DFT results

Ag2NbNi3O8 [R-3m]
functional: PBE+U
net spin moment: 0.21 μB/atom

Ta2NbCrV2C4 [Pm], on the lattice of Ta2HfNbV2C4
functional: DFT (PBE)
net spin moment: 0.12 μB/atom

Co2CrZr [P63mc]
functional: DFT (PBE)
net spin moment: 0.57 μB/atom

Ge6Mn3Nb3Y [P6mm]
functional: r2SCAN meta-GGA
net spin moment: 0.81 μB/atom

GdNaNi6O8 [R3]
functional: PBE+U
net spin moment: 0.44 μB/atom

SrTa4V2O16 [Amm2]
functional: r2SCAN meta-GGA
net spin moment: 0.00 μB/atom

BFe [Pnma], -4.5% axial strain along [100] at fixed cross-section
functional: DFT (PBE)
net spin moment: 0.52 μB/atom
experimental value: unstrained BFe (Pnma): saturation moment per atom 0.549 μB (powder, magnetometry)

Co2F10RbSc [Pmma]
functional: r2SCAN meta-GGA
net spin moment: 0.00 μB/atom